DFT results

[HSE06@PBE] lanthanum aluminum lutetium oxide La2AlLuO6 (No. 156): calculated minimum direct energy gap = 4.177 eV
[r2SCAN] double perovskite strontium aluminum tantalate (No. 225): calculated minimum direct energy gap = 4.112 eV
[revPBE+D3(BJ)] indium aluminum sulfide InAlS3 (No. 194): calculated minimum direct energy gap = 1.408 eV
[HSE06@PBE] magnesium cadmium calcium selenide Mg2CdCaSe4 (No. 8): calculated minimum direct energy gap = 2.804 eV
[PBE+rVV10L] lead aluminum zirconium oxide PbAl2ZrO6 (No. 121), under 10 GPa pressure: calculated minimum direct energy gap = 2.709 eV
[HSE06@PBE] ordered W0.5Mo0.5S2 (No. 6), ε_biax = +0.75% in the (001) plane: calculated minimum direct energy gap = 2.158 eV [measured: unstrained W0.5Mo0.5S2 (alloy, 2H, P63/mmc): smallest direct gap = 1.94 eV (80 K, reflectance spectroscopy)]
[PBE] ZrAsBr, sheet, +4% biaxial strain in its plane: calculated minimum direct energy gap = 1.988 eV
[GLLB-SC] Bi2S3 (bismuth trisulfide), two-dimensional structure: calculated minimum direct energy gap = 2.532 eV
[PBE+rVV10L] In4Se3S (P3m1): calculated minimum direct energy gap = 0.476 eV
[HSE06@PBE] Ga4SbP3 (P-43m): calculated minimum direct energy gap = 1.038 eV
[HSE06@PBE] ordered MgSn0.5Si0.5O3 (No. 146), -3% [0001] uniaxial strain: calculated minimum direct energy gap = 5.302 eV
[B3LYP+D4] ordered Mg0.5Zn0.5O (No. 156): calculated minimum direct energy gap = 4.029 eV [measured: Mg0.5Zn0.5O (alloy, P63mc): band gap = 4.5 eV (film)]
[PBEsol] Li2TaNbO6 (R3), +2.4% uniaxial strain along [1-100]: calculated minimum direct energy gap = 3.412 eV
[GW (G₀W₀@PBE)] beta-zinc pyrovanadate: calculated minimum direct energy gap = 3.948 eV
[HSE06@PBE] CdS (cadmium(II) sulfide), two-dimensional structure: calculated minimum direct energy gap = 3.187 eV
[HSE06@PBE] ordered W0.75Mo0.25Se2 (No. 187): calculated minimum direct energy gap = 1.935 eV
[HSE06@PBE] magnesium cadmium oxide MgCd2O3 (No. 164), ε_biax = +1% in the (0001) plane: calculated minimum direct energy gap = 1.853 eV
[HSE06@PBE] Zn2Ga3AlO8 (R-3m): calculated minimum direct energy gap = 4.743 eV
[PBE] LiNbO3-type zinc metagermanate, (0001)-plane biaxial strain: +2%, cell clamped out of plane: calculated minimum direct energy gap = 1.328 eV
[TASK] ordered MoS0.5SeTe0.5 (No. 156), -2.25% [0001] uniaxial strain: calculated minimum direct energy gap = 0.800 eV
[LDA] ordered Zn0.5Cd0.5In2Se4 (No. 5), +1% [001] uniaxial strain: calculated minimum direct energy gap = 0.785 eV
[PBE] gallium aluminum oxide GaAlO3 (No. 8), ε_biax = -2% in the (001) plane: calculated minimum direct energy gap = 3.305 eV [measured: GaAlO3 (alloy, R-3c): band gap = 6.45 eV (film, XPS energy-loss onset)]
[PBE] ordered CdTe0.75Se0.25 (No. 215): calculated minimum direct energy gap = 0.616 eV
[HSE06@PBE] Al2InAs2Sb (No. 44), at the lattice parameters of GaAl2As2Sb: calculated minimum direct energy gap = 1.209 eV